Simulation summary

Na3HF2 (space group Immm), uniaxial strain ∥ [001]: -0.8% by GW (G0W0@r2SCAN) => calculated min. direct gap 9.350 eV
Pd4Ru2Sc3Zr3 (space group I4/mmm), +1.6% (110) biaxial strain by PBEsol => atomic volume 17.6 A^3/atom
beryllium oxide (space group P63/m) by LDA (VWN) => calculated bandgap energy 6.31 eV [measured: BeO (wurtzite, P63mc): band gap = 10.6 eV]
GeBi4Te7 (space group P-3m1), under +3% shear between [1-100] and [0001] by r2SCAN+rVV10 => E_strained − E_unstrained 2.319 meV per atom, shearing stress 0.760 GPa